- monoclinic C₃BrN in P2₁/m, no. 11: r2SCAN+D3(BJ) theoretical VBM–CBM gap 3.79 eV
- Ag2Al2SSe3 in C2, +3.6% uniaxial strain along [100], other dimensions held: PBEsol theoretical minimum direct energy gap 1.103 eV
- hexagonal TiBiS₂ in P-6m2, no. 187, +5.4% shear strain between [11-20] and [0001]: HSE06 theoretical VBM–CBM gap 0.00 eV
- Ge3H12GaN in R3m: vdW-DF-cx (remark: doubtful: it includes the strain energy of another functional's geometry) ΔEf 0.11 eV per atom
- ZrTi5O3 in P31m: r2SCAN (remark: without LO-TO splitting) ω_max(Γ) 503 1/cm
- MnPd2In in Fm-3m, at 5 GPa: r2SCAN a-axis lattice constant 6.305 Å, density ρ 10.14 g/cm3, ⟨dNN⟩ 2.730 Å, shortest center-to-vertex distance in the Pd coordination polyhedron 2.730 Å, largest Pd–ligand distance in the first coordination shell 2.730 Å, ΔV/V -3.313 %; vs expt.: MnPd2In (Fm-3m) at ambient pressure: a = 6.373 Å (polycrystal, X-ray diffraction)
- monoclinic PdTeBr₂ in P2₁/m, no. 11: r2SCAN+D3(BJ) theoretical VBM–CBM gap 0.43 eV
- Cd3N2 in C2/m, on the lattice of Ca3N2: optB88-vdW N(E) within ~0.4 eV of EF 0.220 states/eV per atom
- monoclinic KSnBrI₂ in P2₁/m, no. 11: rVV10 (remark: without LO-TO splitting) ω_max(Γ) 184 1/cm
- orthorhombic RbPSe₃ in Immm, no. 71: r2SCAN theoretical VBM–CBM gap 1.16 eV
- rhombohedral Cs₃WO₃F₃ in R3, no. 146: CHGNet 0.3.0 (machine-learned potential) lowest zone-centre optic mode frequency (negative when imaginary) 19.58 1/cm
- HfNb in Fd-3m: HSE12s N(E) within ~0.2 eV of EF 1.356 states/eV per atom, average band velocity magnitude at EF 4.344 10⁵ m/s